- tetragonal BiOI in P4/nmm: r²SCAN+rVV10 net spin moment 0.0 μB/atom
- triclinic Rb3Mo7S14Cl3 in P1, No. 1: r²SCAN+rVV10 net spin moment 0.0 μB/atom
- beta-Nb2N in P-31m: r²SCAN+rVV10 net spin moment 0.0 μB/atom
- monoclinic HBO2 (metaboric acid) in Pc, No. 7: r²SCAN+rVV10 net spin moment 0.0 μB/atom
- trigonal IrSeI in P3m1, No. 156: optB86b-vdW net spin moment 0.0 μB/atom
- MnTi3N4 in P4/mmm: DFT-r2SCAN net spin moment 0.0 μB/atom
- tetragonal BaGdMo2N5 in P4/mmm, No. 123: DFT-r2SCAN (remark: the magnetic order is undecided) net spin moment 0.7 μB/atom
- orthorhombic Ba2EuMg3Cu3 in Amm2, No. 38: DFT-PBE net spin moment 0.8 μB/atom
- monoclinic SnI2F2 in P2/c, No. 13: r²SCAN+rVV10 net spin moment 0.0 μB/atom
- Pr2ZnO4 in C2/m: DFT-r2SCAN (remark: 4f moments left out) net spin moment 0.0 μB/atom
- Ho2O3 in P-3m1: DFT-r2SCAN (remark: 4f moments left out) net spin moment 0.0 μB/atom
- orthorhombic CaPbLu2O5 in Cmcm, No. 63: DFT-r2SCAN net spin moment 0.0 μB/atom
- CsFeWO5 in P31: r²SCAN+rVV10 net spin moment 0.0 μB/atom
- trigonal LiMgGaF6 in P-31c, No. 163: DFT-r2SCAN net spin moment 0.0 μB/atom
- tetragonal NpNiGa5 in P4/mmm, No. 123: DFT-r2SCAN net spin moment 0.0 μB/atom
- SmHS in P63/mmc: DFT-r2SCAN (remark: 4f moments left out) net spin moment 0.0 μB/atom
- orthorhombic Li2CO3 (lithium carbonate) in C2221, No. 20: PBE0 net spin moment 0.0 μB/atom
- orthorhombic MnCoB2 in Pmc21, No. 26: DFT-r2SCAN net spin moment 0.6 μB/atom; vs experiment: Co0.5Mn0.5B (alloy, Pnma): saturation moment per atom = 0.4245 μB (VSM)
- rhombohedral Ra2MnCl6 in R-3, No. 148: DFT-r2SCAN net spin moment 0.0 μB/atom
- orthorhombic TiV2O7 in Amm2, No. 38: DFT-r2SCAN net spin moment 0.0 μB/atom
- trigonal NaNpGeO6 in P312, No. 149: DFT-r2SCAN net spin moment 0.0 μB/atom
- trigonal Na3Sc3C2Cl4 in P-3m1, No. 164: DFT-r2SCAN net spin moment 0.0 μB/atom
- monoclinic Li2ZnO2 in Pc, No. 7: DFT-r2SCAN net spin moment 0.0 μB/atom
- cubic Cs2AuSb in Fm-3m, No. 225: DFT-PBE net spin moment 0.5 μB/atom
- Na3NiO4 in P2/c: r²SCAN+U (remark: the magnetic order is undecided) net spin moment 0.1 μB/atom
- tetragonal ThFe8Be4 in I4/mmm, No. 139: DFT-r2SCAN net spin moment 1.4 μB/atom
- Hf7O11N2 in C2/m: DFT-PBE net spin moment 0.0 μB/atom
- tetragonal GdPt8 in I4/mmm, No. 139: DFT-PBE net spin moment 0.0 μB/atom
- orthorhombic URuB4 in Pbam, No. 55: DFT-r2SCAN (remark: the magnetic order is undecided) net spin moment 0.0 μB/atom
- tetragonal Ce2PtIn8 in P4/mmm, No. 123: DFT-PBE net spin moment 0.0 μB/atom
- monoclinic NaBa2LuO2(O2)2 in C2, No. 5: DFT-r2SCAN net spin moment 0.0 μB/atom
- orthorhombic ScTa2O6Br in Cmcm, No. 63: r²SCAN+rVV10 net spin moment 0.0 μB/atom